[PBEsol] SrInMnO4 (I4mm, No. 107) (remark: not the ground state): volume per atom = 12.2 Å3/atom
[PBEsol] RuCo6Ni (Pm, No. 6): volume per atom = 10.8 Å3/atom
[RPBE] tetragonal perovskite SrSnO3: volume per atom = 14.4 Å3/atom; vs experimental value: SrSnO3 (Pnma): volume = 13.13 Å³/atom (diffraction)
[CHGNet 0.3.0 (machine-learned potential)] La2FeAlO6 (P4/mmm, No. 123), at a pressure of 4 GPa: volume per atom = 11.4 Å3/atom
[PBEsol] Co4FePt3 (I4/mmm, No. 139): volume per atom = 12.5 Å3/atom
[MACE-MPA-0 (machine-learned potential)] Pt2RhCu9 (P4/mmm, No. 123): volume per atom = 12.9 Å3/atom
[PBEsol] willemite-II Si3N4, at a pressure of 3 GPa: volume per atom = 9.5 Å3/atom; vs experimental value: Si3N4 (P63/m) at ambient pressure: volume = 10.40 Å³/atom (295 K, diffraction)
[MACE-MPA-0 (machine-learned potential)] Ba4TeSe3 (Pm-3m, No. 221): volume per atom = 39.0 Å3/atom